- ScO(OH) (scandium oxyhydroxide) (Pmn2_1): r2SCAN, of the electrons alone, at long wavelengths optical refractive index 1.954, n_max − n_min 0.059
- KICl2 (potassium dichloroiodate) (P6_3/mmc): PBE enthalpy of formation -1.10 eV per atom
- Li3H2 (P-3m1): r2SCAN+rVV10 photon-energy span of the optically clear window above the lowest-lying plasmon mode 0.55 eV, spectral bandwidth of optical hyperbolicity 0.99 eV, CIELAB chroma 45, perceptual lightness L* 47, color coordinate a* 44, b* 10
- MgSeI6 (P312): optB86b-vdW ρ 4.83 g cm⁻³, energy above the lowest-energy combination of other phases 39 meV per atom
- TaReS (P4/nmm): r²SCAN average volume per atom 17.5 Å³/atom
- RaSrHf2O6 (Cmcm): PBEsol enthalpy of formation -3.36 eV per atom
- Rh2Se3 (Pbcn): r²SCAN average volume per atom 18.3 Å³/atom
- LaTe2 (lanthanum ditelluride) (P2_1/c): r²SCAN average volume per atom 32.6 Å³/atom; vs observed: LaTe2 (P4/nmm): volume = 31.74 Å³/atom (diffraction)
- SnTe (tin telluride) (Cmc2_1): r2SCAN+rVV10 enthalpy of formation -0.27 eV per atom; vs observed: SnTe (Fm-3m): formation enthalpy = -60.7 kJ/mol (298 K)
- RbAg2CuTe2 (C2/m): r2SCAN+rVV10 effective hole mass mh* along the direction of largest mass 6.95 mₑ, splitting between the top two valence bands at the VBM 0.19 eV, minimum CB to CB+1 separation ΔE_min around the CBM 0.80 eV, closest approach in energy of the top valence band to the next lower band around the VBM 0.06 eV, larger of the average electron and hole effective masses 0.47 mₑ, electron–hole directional contrast 8.1
- BaHBO2 (P2_1/c): r²SCAN average volume per atom 14.1 Å³/atom
- TbSc4S5 (I4/m): PBEsol modulus of rigidity (G) 55 GPa, Young's modulus E 140 GPa
- Ir2MoGa (I4/mmm): r²SCAN enthalpy of formation -0.26 eV per atom
- Hg2InNbS2 (P-6m2): r2SCAN+rVV10 enthalpy of formation -0.64 eV per atom
- Li2SrV2O7 (I4/mmm): r²SCAN enthalpy of formation -2.62 eV per atom
- CuRuO2 (R-3m): r2SCAN, from the Fermi surface mean plasma energy ħω_p 2.75 eV